Calculated properties

Compound; Symmetry; System; Theory; Result; expt.
4H-SiC; P63mc; -; DFT-PBEsol; average electron effective mass 0.35 m_0; electron mass = 0.36 m_e (4H, conductivity)
tetragonal CaTiO3; -; ε_[100] = +2.25%, uniaxial; rigid-ion Morse (force field); average volume per atom 11.4 Å³ per atom; unstrained CaTiO3 (I4/mcm): volume = 11.76 Å³/atom (298 K, diffraction)
CuAl; P-6m2, #187; -; DFT (LDA); lowest zone-center optical phonon frequency (negative if imaginary) 182.6 1/cm; -
TiWS2Te2; P-6m2, #187; under 1 GPa; rev-vdW-DF2; electronic density of states near the Fermi level (within about 0.2 eV) 0.741 states/eV per atom; -